the C_B(-1,0) C_B(1,1) C_N(0,0) C_N(1,0) defect in hBN under (−1, −1)% strain was studied in r²SCAN Berry phase and orbital centroids, where its difference dipole moment equals 13.8 D. ordered Ga0.75Al0.25Se (P3m1, #156) was studied in r²SCAN+rVV10, where its computed E_gap equals 1.41 eV. Within r²SCAN+rVV10, YAuTe (F-43m) is found to have a net magnetic moment μ of 0.00 Bohr magnetons per atom. Within r2SCAN, KPb4LaF12 (C2/m, #12) is found to have a mass density of 6.57 g/cm^3 and a cohesive energy per atom of 4.52 eV atom⁻¹. Within VASP (RPBE), Rh-covered Ru(0001) held at 90 °C under 100 Pa is found to have a lowest second-layer exchange energy of 0.35 eV, an energy barrier for O + H of 1.23 eV, an energy barrier for the OH + H reaction of 0.88 eV and a decimal logarithm of the time required for cleaning, in s of 4.09. B2 ScPd was studied in r2SCAN, where its mean atomic volume equals 17.9 Å³/atom. In experiments on it, the volume is 17.69 Å³/atom (diffraction). Within G₀W₀@r²SCAN, YAlO3 perovskite is found to have a computed difference between the direct and fundamental G0W0 band gaps without excitonic effects of 0.00 eV. KAgO (I4/mmm, #139) was studied in r2SCAN, where its computed E_gap equals 1.90 eV. Within our DFT code (r²SCAN), Ta-doped WS2 (10^20.55 cm⁻³) grown at 1100 °C with an anion share of 0.3 (remark: in holes, at the solubility limit) is found to have a common logarithm of the doping limit per cubic centimetre of 20.82. Within r²SCAN+rVV10, double perovskite LiBa2ReO6 is found to have a net magnetic moment μ of 0.00 Bohr magnetons per atom. IrIn2 (Fddd) was studied in r2SCAN, where its mean atomic volume equals 20.0 Å³/atom. Within learned potential, on a structure that it relaxed and DFT didn't, the (10-12) LaNiP surface (P63/mmc, #194) is found to have an adsorption energy of atomic nitrogen with the structure optimized and evaluated by a machine-learning potential of -0.54 eV.